Computed values

[GFN1-xTB (tight binding)] Mo3WSe8 (space group No. 187): cell volume per atom = 19.7 A^3/atom
[PBE] MoTaHfC3 (space group No. 5): cell volume per atom = 11.3 A^3/atom
[SevenNet-l3i5 (machine-learned potential)] YCd4AsO4 (space group P4/mmm): min. optical phonon freq. at Γ (imag. as negative) = 49.66 1/cm
[PBEsol] Bi8AuPd (space group No. 21), (100) biaxial strain, ε = -1%: near-Fermi-level density of states (DOS, window half-width ≈ 0.2 eV) = 0.579 states/eV per atom, E_strain = 1.431 meV atom⁻¹, ⟨σ_∥⟩ (tension positive) = -0.812 GPa
[PBE+rVV10L] Co6MgGe6 (space group No. 191), (10-10) biaxial strain, ε = +1%: near-Fermi-level density of states (DOS, window half-width ≈ 0.4 eV) = 0.636 states/eV per atom
[rev-vdW-DF2] ZnSnO2 (space group No. 129): calculated band-gap energy = 1.32 eV
[PBEsol] In4NPAs2 (space group No. 8): E_f = -0.02 eV per atom
[PW91] PbTaSe2 (space group No. 187): near-Fermi-level density of states (DOS, window half-width ≈ 0.2 eV) = 0.421 states/eV per atom, average Fermi velocity = 5.145 10⁵ m/s
[PET-OMat-S (machine-learned potential)] HfTiSi2 (space group P21/m), +2.4% biaxial strain in the (001) plane: E_strain = 14.92 meV atom⁻¹, ⟨σ_∥⟩ (tension positive) = 5.953 GPa
[r2SCAN] TiHf2Se6 (space group No. 71): calculated band-gap energy = 0.00 eV
[PBE] MgCNi3 (space group Pm-3m), at 9 GPa: calculated band-gap energy = 0.00 eV [expt.: MgCNi3 (Pm-3m) at ambient pressure: band gap = 0 eV (a metal, no gap)]
[LDA] In2SnTe4 (space group No. 166): near-Fermi-level density of states (DOS, window half-width ≈ 0.2 eV) = 0.357 states/eV per atom
[RPBE+D3(BJ)] InPS4 (space group No. 82), (001) biaxial strain, ε = +1%: calculated min. direct gap = 2.463 eV [expt.: unstrained InPS4 (I-4): band gap = 3.44 eV]
[PBE] Heusler Co2FeGe (space group No. 225): net magnetic moment μ = 1.39 Bohr magnetons per atom [expt.: saturation moment per atom = 1.385 μB (full-Heusler)]
[PET-MAD-S 1.6 (machine-learned potential)] CaPbF4 (space group No. 166): C44 = 34.23 GPa, Poisson's ratio (Voigt–Reuss–Hill average) = 0.328, longitudinal acoustic velocity (polycrystalline average) = 4.440 km s⁻¹, transverse wave speed c_T in a polycrystalline solid = 2.247 km s⁻¹, elastic Debye temperature θ_D = 300.9 K
[PBE] Ru2CrLi (space group No. 225), (001) in-plane biaxial strain of +1%, no out-of-plane cell relaxation: near-Fermi-level density of states (DOS, window half-width ≈ 0.2 eV) = 0.838 states/eV per atom, average Fermi velocity = 3.389 10⁵ m/s, E_strain = 3.283 meV atom⁻¹, ⟨σ_∥⟩ (tension positive) = 4.423 GPa
[PBE] MoWO6 (space group No. 103): cell volume per atom = 13.8 A^3/atom
[LDA] In4Te2SeS (space group No. 156): cell volume per atom = 30.4 A^3/atom
[PET-OMat-S (machine-learned potential)] SnCa (space group No. 63), -2% axial strain in the [001] direction: cell volume per atom = 30.5 A^3/atom
[PBE] L12 Ru3Nb: near-Fermi-level density of states (DOS, window half-width ≈ 0.2 eV) = 1.164 states/eV per atom, average Fermi velocity = 4.618 10⁵ m/s, Hill-averaged shear modulus G_H = 129.3 GPa, isotropic Young's modulus in the Voigt–Reuss–Hill (VRH) scheme = 334.3 GPa, C11 = 385.3 GPa, C12 = 210.3 GPa
[PBE] Ta2Zn2O7 (space group No. 227): C44 = 64.30 GPa, Poisson's ratio (Voigt–Reuss–Hill average) = 0.284, longitudinal acoustic velocity (polycrystalline average) = 5.731 km s⁻¹, transverse wave speed c_T in a polycrystalline solid = 3.150 km s⁻¹, elastic Debye temperature θ_D = 451.6 K
[MS2] Ga3Al5N8 (space group Cm): calculated band-gap energy = 3.50 eV
[PBE+D3(BJ)] NbSSe (space group P-3m1), P-3m1 order with 15% unlike pairs (remark: doubtful): near-Fermi-level density of states (DOS, window half-width ≈ 0.4 eV) = 0.704 states/eV per atom
[PBEsol] GaInN2 (space group No. 8): E_f = -0.24 eV per atom